Calculated properties

Fe₃Al₂Sn [P3̄m1, No. 164]
functional: PET-OMat-S (machine-learned potential)
remark: without LO-TO splitting
top zone-centre optical mode: 311 cm^-1

L12 NbRh₃, (111) biaxial strain, ε = -3%
functional: PBEsol
remark: without LO-TO splitting
top zone-centre optical mode: 276 cm^-1

gamma-TiCu, +2.4% biaxial strain parallel to (100), zero out-of-plane strain
functional: EAM (force field)
remark: without LO-TO splitting
top zone-centre optical mode: 245 cm^-1

KAgSe [P4/nmm, No. 129], sheared by +1.8% between the [001] and [110] axes
functional: r²SCAN
remark: without LO-TO splitting
top zone-centre optical mode: 146 cm^-1

Fr2Li3Cl5 [C2/m]
functional: PET-MAD-S 1.6 (machine-learned potential)
remark: without LO-TO splitting
top zone-centre optical mode: 368 cm^-1

Ti3Cu4 [I4/mmm], -0.5% uniaxial strain along [001]
functional: PBEsol
remark: without LO-TO splitting
top zone-centre optical mode: 323 cm^-1

In₃AlAs₂Sb₂ [Fmm2, No. 42]
functional: PET-OMAD-S (machine-learned potential)
remark: without LO-TO splitting
top zone-centre optical mode: 312 cm^-1

SrPdP [P6̄m2, No. 187]
functional: SevenNet-0 (machine-learned potential)
remark: without LO-TO splitting
top zone-centre optical mode: 198 cm^-1

Ag₂CuSiTe₄ [I4̄2m, No. 121]
functional: MACE-MPA-0 (machine-learned potential)
remark: without LO-TO splitting
top zone-centre optical mode: 302 cm^-1

InGa₃As₃N [Pm, No. 6], under uniaxial strain of +3.6% in the [001] direction, other dimensions fixed
functional: PET-MAD-S 1.6 (machine-learned potential)
remark: without LO-TO splitting
top zone-centre optical mode: 520 cm^-1

GeSn8C [R3m]
functional: GFN1-xTB (tight binding)
remark: without LO-TO splitting
top zone-centre optical mode: 534 cm^-1

MgMoF₆ [R3̄, No. 148]
functional: PBEsol
remark: without LO-TO splitting
top zone-centre optical mode: 669 cm^-1

CuAu-ordered CuInS₂
functional: SOGGA
remark: without LO-TO splitting
top zone-centre optical mode: 308 cm^-1
measured: CuInS2 (I-42d): highest zone-centre phonon 328 cm⁻¹ (infrared spectroscopy)

CsRb2MgI5 [Immm]
functional: PBEsol
remark: without LO-TO splitting
top zone-centre optical mode: 216 cm^-1

α-Bi₂SeO₅
functional: SevenNet-l3i5+D3(BJ) (machine-learned potential)
remark: without LO-TO splitting
top zone-centre optical mode: 769 cm^-1

Ag5Sn [C2]
functional: PET-MAD-S 1.6 (machine-learned potential)
remark: without LO-TO splitting
top zone-centre optical mode: 156 cm^-1

Ba₂Zn₂SiPb [P6̄m2, No. 187]
functional: HSE06
remark: without LO-TO splitting
top zone-centre optical mode: 213 cm^-1

Li₂ScTlS₂Se₂ [P1, No. 1], under uniaxial strain of -2.25% in the [010] direction, other dimensions fixed
functional: r²SCAN
remark: without LO-TO splitting
top zone-centre optical mode: 375 cm^-1

RbNbSe₃ [Cmc2₁, No. 36], (001) biaxial strain, ε = +2%
functional: SOGGA11
remark: doubtful: it relaxed to a cell whose proportions differ from the given one's by over 8%; without LO-TO splitting
top zone-centre optical mode: 318 cm^-1

GaAlN₂ [Pmn2₁, No. 31]
functional: PBEsol
remark: without LO-TO splitting
top zone-centre optical mode: 712 cm^-1

AuInTe4 [C2/m]
functional: PET-OMat-S (machine-learned potential)
remark: without LO-TO splitting
top zone-centre optical mode: 172 cm^-1

HgCd2S2Se [I-4m2]
functional: LDA
remark: without LO-TO splitting
top zone-centre optical mode: 285 cm^-1

MgHfN₂ [R3̄m, No. 166]
functional: PBEsol
remark: without LO-TO splitting
top zone-centre optical mode: 643 cm^-1

PbC₂O₄ [C2/c, No. 15], lattice fixed to that of SnC₂O₄
functional: r2SCAN+rVV10
remark: without LO-TO splitting
top zone-centre optical mode: 1618 cm^-1

PtPdIn [C2/m], +3.6% shear strain between [010] and [001]
functional: r²SCAN
remark: without LO-TO splitting
top zone-centre optical mode: 187 cm^-1

Ba₄BiAsO₈ [Cmmm, No. 65], under uniaxial strain of +1.5% in the [100] direction, other dimensions fixed
functional: r²SCAN
remark: without LO-TO splitting
top zone-centre optical mode: 647 cm^-1

MgLa3N [Pm-3m]
functional: MACE-MPA-0 (machine-learned potential)
remark: without LO-TO splitting
top zone-centre optical mode: 153 cm^-1

BeCdSe₂ [Cm, No. 8]
functional: r²SCAN
remark: without LO-TO splitting
top zone-centre optical mode: 495 cm^-1

TaMn₄Ru [F4̄3m, No. 216]
functional: HSE06
remark: without LO-TO splitting
top zone-centre optical mode: 380 cm^-1

AlB₂ [P6/mmm, No. 191], under uniaxial strain of +1% in the [0001] direction, other dimensions fixed
functional: LDA
remark: without LO-TO splitting
top zone-centre optical mode: 1006 cm^-1
measured: unstrained AlB2 (hexagonal AlB2-type, P6/mmm): highest zone-centre phonon 980 cm⁻¹ (Raman scattering)

Ti₃MoCuNi [I4/mmm, No. 139], (110) biaxial strain, ε = +2%
functional: CHGNet 0.3.0 (machine-learned potential)
remark: without LO-TO splitting
top zone-centre optical mode: 194 cm^-1

ZrTaGa [Imma]
functional: HSE06
remark: without LO-TO splitting
top zone-centre optical mode: 281 cm^-1